Crystal & Space group & System & Theory & Remark & Result & experiment \\
\hline
Zr$_2$FeSi$_2$ & No. 12 & - & HSE06 & - & average volume per atom 16 A^3/atom & - \\
Au2N4TeSe & P-1 & P-1 order with 100% unlike pairs & PET-OMat-S+D3(BJ) (machine-learned potential) & doubtful: it relaxed to a cell whose proportions differ from the given one's by over 8% & bulk modulus B$_0$ 8 GPa & - \\
Sn$_5$Si$_2$C$_7$ & No. 160 & - & r²SCAN+rVV10 & - & formation energy per atom 0.8 eV/atom & - \\
ordered Si$_{0.5}$Ge$_{0.25}$Sn$_{0.25}$ & No. 10 & biaxially strained by +1% in the (010) plane & GFN1-xTB (tight binding) & - & strain-induced change in total energy 1.974 meV atom⁻¹; average in-plane stress (σ$_{xx}$ + σ$_{yy}$)/2 (tensile > 0) 1.277 GPa & - \\
ScB$_2$N$_3$ & No. 176 & - & HSE06 & - & calculated direct band gap 3.183 eV; direction-averaged hole mass m$_h$ (harmonic mean) 1.020 m₀ & - \\
CrCu3Te4 & P-43m & - & MACE-MPA-0 (machine-learned potential) & - & bulk modulus B$_0$ 24 GPa & - \\
Pd$_3$S & No. 63 & uniaxial [100] strain of +3% & r²SCAN+SOC & - & electronic density of states near the Fermi level (within about 0.2 eV) 0.374 states/eV per atom & - \\
β-TeO$_2$ & - & - & DD-r²SCANH & - & calculated direct band gap 4.099 eV & optical gap = 3.7 eV (optical absorption) \\
C$_6$H$_{16}$Ga$_2$Cl$_4$N$_2$ & No. 2 & - & HSE06+D3 & - & mass density 1.904 g cm⁻³; mean nearest-neighbour (NN) spacing 1.318 angstrom; a 6.762 angstrom; lattice parameter b 7.361 angstrom; lattice parameter c 8.117 angstrom; ⟨d$_{NN}$⟩ (Ga site, 4-fold coordination) 2.071 angstrom & - \\
Ba$_2$Zn$_2$Sn & No. 15 & - & PBEsol & - & θ$_D$ from the mean sound velocity 164.9 K & - \\
MnPd$_3$Zn$_4$ & No. 123 & (001) in-plane biaxial strain of +2%, no out-of-plane cell relaxation & r²SCAN & - & electronic density of states near the Fermi level (within about 0.2 eV) 0.460 states/eV per atom; spin polarisation near the Fermi level -22.97 %; maximum local spin moment 3.673 μB & - \\
B2 NiMn & No. 221 & +2% [001] uniaxial strain, lateral dimensions fixed & PBEsol & - & mean nearest-neighbour (NN) spacing 2.502 angstrom; shortest Mn–X distance (X in the first shell) 2.502 angstrom; d$_{max}$ from Mn to its first coordination shell 2.502 angstrom & - \\